Simulation summary

formula; symmetry; case; theory; energy above the Pourbaix hull at pH = 7 and E = 1.23 V [eV/atom]; proportion of atoms other than O and H forming aqueous or gaseous species at 1.23 V and pH 7 [%]; V(O-containing solid products)/V(parent) at pH 7, E = 1.23 V
lanthanum oxytelluride (La₂O₂Te); I4/mmm; pH: 7; a Pourbaix diagram (r2SCAN, with tabulated energies of ions and oxides); 1.53; 0.0; 1.2
KO3; P21; pH: 7; a Pourbaix diagram (r2SCAN, with tabulated energies of ions and oxides); 0.46; 100; 0.0
Ag2RuO2(AsO4); P-1; pH: 7; a Pourbaix diagram (r2SCAN, with tabulated energies of ions and oxides); 0.11; 75; 0.2
LiIn2SbO6; P21; pH: 7; a Pourbaix diagram (r2SCAN, with tabulated energies of ions and oxides); 0.10; 25; 1.1
MgO₃Pt; R3̄; pH: 7; a Pourbaix diagram; 0.15; 50; 0.6
CaO₆Y₂Zr; R3; pH: 7; a Pourbaix diagram (r2SCAN, with tabulated energies of ions and oxides); 0.25; 75; 0.3
AsB₂NaO₆; R3̄; pH: 7; a Pourbaix diagram (r2SCAN, with tabulated energies of ions and oxides); 0.20; 100; 0.0
FeLuO₃ orthoferrite; -; pH: 7; a Pourbaix diagram (r2SCAN, with tabulated energies of ions and oxides); 0.08; 50; 0.5
Ba3CoO5; I4/mcm; pH: 7; a Pourbaix diagram (r2SCAN+U, with tabulated energies of ions and oxides); 0.65; 75; 0.2